Sn$_{2}$GeSi (P$\bar{4}$m2), biaxial ε$_{∥}$ = +1.2%, (001) plane by SevenNet-l3i5 (machine-learned potential) => average volume per atom 28 A^3/atom
Mg2SSe (P3m1) by DFT-PBEsol => average volume per atom 24 A^3/atom
lithium hydride (Fm$\bar{3}$m) by DFT-PBEsol => average volume per atom 8 A^3/atom [experiment: volume 8.16 Å³/atom (diffraction)]
LaRh2B2C (I4/mmm) by MACE-MPA-0 (machine-learned potential) => average volume per atom 13 A^3/atom
caesium peroxide (P6$_{3}$/mmc) by SCAN => average volume per atom 25 A^3/atom [experiment: CsO (Immm): volume 26.11 Å³/atom (diffraction)]
CaPd$_{2}$P$_{2}$ (Fmmm) by DFT-PBEsol => average volume per atom 16 A^3/atom
cubic aluminium phosphide, biaxial ε$_{∥}$ = -1%, (001) plane by GFN1-xTB (tight binding) => average volume per atom 21 A^3/atom
VNbCN (Pmm2) by DFT-r2SCAN => average volume per atom 10 A^3/atom